{"compound": "tetragonal ZnScSe2", "space_group": "No. 123", "system": "on the lattice of MgScSe2", "method": "DFT-PBEsol", "density of states within about 0.2 eV of the Fermi level [states/eV per atom]": 0.423, "mean Fermi velocity [10⁵ m/s]": 6.370, "Drude plasma energy (mean over directions) [eV]": 4.981, "Drude plasma energy (in the basal plane) [eV]": 5.279, "Drude plasma energy (along c) [eV]": 4.322, "resistivity times mean free path, ρλ (mean over directions) [10⁻¹⁶ Ω m²]": 13.98}
{"compound": "cubic Hf3ZrC4", "space_group": "No. 221", "method": "DFT-PBEsol", "bulk modulus [GPa]": 251}
{"compound": "tetragonal Pb3MgSe4", "space_group": "No. 123", "method": "DFT-HSE06", "computed band gap [eV]": 0.7}
{"compound": "monoclinic MgZn3TeSe3", "space_group": "No. 6", "method": "DFT-PBEsol", "remark": "doubtful", "static dielectric constant": 10}
{"compound": "HgCdSTe", "space_group": "R3m", "method": "DFT-r2SCAN", "shear modulus (Hill average) [GPa]": 13.59, "Young's modulus (Hill average) [GPa]": 37.10, "elastic constant C11 [GPa]": 67.81, "elastic constant C12 [GPa]": 34.55, "elastic constant C13 [GPa]": 32.73, "elastic constant C33 [GPa]": 78.64}
{"compound": "cubic Ca4Zr3PbO12", "space_group": "No. 229", "method": "evGW0@PBEsol", "computed band gap [eV]": 4.2}
{"compound": "orthorhombic Ti2TaSn", "space_group": "No. 63", "method": "PBEsol+DMFT", "largest lasting moment of a d shell in the paramagnet [μB]": 0.164, "largest instantaneous moment of a d shell [μB]": 1.646, "mass enhancement of the quasiparticles": 1.150}
{"compound": "hexagonal CrSi2", "system": "-1.2% uniaxial strain along [0001]", "method": "MS1", "energy relative to the unstrained cell [meV/atom]": 2.147, "uniaxial stress, positive in tension [GPa]": -4.967}
{"compound": "rhombohedral Cu5Si", "space_group": "No. 155", "method": "DFT-PBEsol", "remark": "without LO-TO splitting", "highest zone-center phonon frequency [cm⁻¹]": 288}
{"compound": "cubic Gd3ScO", "space_group": "No. 221", "system": "at 4.5 GPa", "method": "DFT-PBEsol", "remark": "not the ground state; without LO-TO splitting", "highest zone-center phonon frequency [cm⁻¹]": 371}
{"compound": "HgZn7Se8", "space_group": "P3m1", "method": "DFT-r2SCAN", "remark": "without LO-TO splitting", "highest zone-center phonon frequency [cm⁻¹]": 244}
{"compound": "stannite-type Cu2CdSnSe4", "system": "-2.4% biaxial strain in the (100) plane", "method": "DFT-HSE06", "volume [Å³ per atom]": 24, "observed": "unstrained Cu2CdSnSe4 (I-42m): volume 24.26 Å³/atom (diffraction)"}
{"compound": "orthorhombic MoTa2W3", "space_group": "No. 35", "method": "DFT-PBEsol", "bulk modulus [GPa]": 272}
{"compound": "monoclinic NaC2O2", "space_group": "No. 12", "method": "DD-RSH-CAM", "computed smallest direct gap [eV]": 6.125}
{"compound": "trigonal Ga6N2P3As", "space_group": "No. 156", "system": "+1% biaxial strain in the (0001) plane", "method": "MACE-MPA-0 (machine-learned potential)", "energy relative to the unstrained cell [meV/atom]": 1.750, "mean in-plane stress, positive in tension [GPa]": 1.529}
{"compound": "orthorhombic FrLiHgTeSe", "space_group": "No. 20", "method": "DFT-r2SCAN", "remark": "without LO-TO splitting", "highest zone-center phonon frequency [cm⁻¹]": 283}
{"compound": "orthorhombic BaSrCa2O4", "space_group": "No. 65", "method": "SCAN+rVV10", "remark": "doubtful: the cell and its end members may not have kept one structure", "energy of mixing from BaSr3O4 and BaCa3O4 in the Cmmm structure [meV/atom]": 50.44}
{"compound": "rhombohedral In2Al5P3As4", "space_group": "No. 160", "system": "-3% uniaxial strain along [0001]", "method": "DFT (LDA)", "volume [Å³ per atom]": 22}
{"compound": "orthorhombic Cs2InAs", "space_group": "No. 38", "method": "PET-MAD-S 1.6 (machine-learned potential)", "remark": "without LO-TO splitting", "highest zone-center phonon frequency [cm⁻¹]": 171}
{"compound": "Ti4IrAu", "space_group": "P4/mmm", "system": "on the lattice of Ti4IrCu", "method": "MS0", "density of states within about 0.2 eV of the Fermi level [states/eV per atom]": 0.440}
{"compound": "tetragonal BaRuNiAs2", "space_group": "No. 119", "method": "AM05", "formation energy [eV per atom]": -0.6}
{"compound": "monoclinic BaAlGaO4", "space_group": "No. 9", "method": "DFT-PBEsol", "bulk modulus [GPa]": 83}
{"compound": "Ga5AlP2As4", "space_group": "R3", "system": "+3.6% uniaxial strain along [1-100], other dimensions held", "method": "GFN1-xTB (tight binding)", "energy relative to the unstrained cell [meV/atom]": 9.154, "uniaxial stress, positive in tension [GPa]": 3.442}
{"compound": "monoclinic RbTlPdF3Br", "space_group": "No. 6", "system": "+1% biaxial strain in the (001) plane", "method": "evGW0@r²SCAN", "computed smallest direct gap [eV]": 4.694}
{"compound": "orthorhombic CuGeO3", "space_group": "Pmma", "method": "r²SCAN0", "remark": "not the ground state", "net magnetic moment [μB per atom]": 0.2}
{"compound": "MnPSe", "space_group": "Pmn21", "method": "optB86b-vdW", "remark": "doubtful: it includes the strain energy of another functional's geometry", "formation energy [eV per atom]": -0.4}
{"compound": "hexagonal Pd6InSb", "space_group": "No. 187", "method": "DFT (LDA)", "computed band gap [eV]": 0.0}
{"compound": "monoclinic Y2Ag2Se3S", "space_group": "No. 8", "system": "at 2 GPa", "method": "DFT-r2SCAN", "volume [Å³ per atom]": 24}
{"compound": "orthorhombic Sr2ZnAsBi", "space_group": "No. 36", "method": "PET-OMat-S (machine-learned potential)", "formation energy [eV per atom]": -0.8}
{"compound": "Cu3Au2Sn", "space_group": "C2/m", "method": "DFT-r2SCAN", "bulk modulus [GPa]": 113}
{"compound": "triclinic CdHgZn2Se3Te", "space_group": "No. 1", "method": "DFT-PBEsol", "volume [Å³ per atom]": 27}
{"compound": "tetragonal Y2Sc2CSb2", "space_group": "No. 139", "method": "DFT-r2SCAN", "resistivity from phonons at 300 K (in the basal plane) [μΩ cm]": 72.56, "resistivity from phonons at 300 K (along c) [μΩ cm]": 103.7, "electron-phonon coupling constant λ": 0.549, "electrons' mean free path at 300 K [nm]": 2.392}